{"formula": "AgSnP14", "sg": "Pnma", "xc": "r2SCAN", "volume per atom [A^3/atom]": 21.9}
{"formula": "Fe4Ni7Pt", "sg": "No. 2", "xc": "r2SCAN", "volume per atom [A^3/atom]": 11.5}
{"formula": "Na3Mn2TaSe6", "sg": "No. 12", "xc": "r2SCAN", "volume per atom [A^3/atom]": 22.2}
{"formula": "NiRhSn", "sg": "No. 129", "xc": "r2SCAN", "volume per atom [A^3/atom]": 15.3}
{"formula": "V5Mo4Rh", "sg": "No. 123", "xc": "r2SCAN", "volume per atom [A^3/atom]": 14.2}
{"formula": "ordered Sc2Ga2.5Al0.5", "sg": "No. 83", "xc": "r2SCAN", "volume per atom [A^3/atom]": 18.5}
{"formula": "Gd3Cu4Sn4", "sg": "No. 71", "experimental value": "volume 20.82 Å³/atom (diffraction)", "xc": "r2SCAN", "volume per atom [A^3/atom]": 20.9}
{"formula": "Hf2TaB6", "sg": "P6/mmm", "xc": "r2SCAN", "volume per atom [A^3/atom]": 9.6}
{"formula": "(HCl)2(SeCl4)", "sg": "No. 15", "xc": "r2SCAN+rVV10", "volume per atom [A^3/atom]": 23.0}
{"formula": "C15H8Cl5NO", "sg": "No. 2", "xc": "r2SCAN+rVV10", "volume per atom [A^3/atom]": 12.5}
{"formula": "RbCePo2", "sg": "No. 194", "xc": "r2SCAN+rVV10", "volume per atom [A^3/atom]": 42.0}
{"formula": "CaPdF5", "sg": "No. 71", "xc": "r2SCAN", "volume per atom [A^3/atom]": 15.6}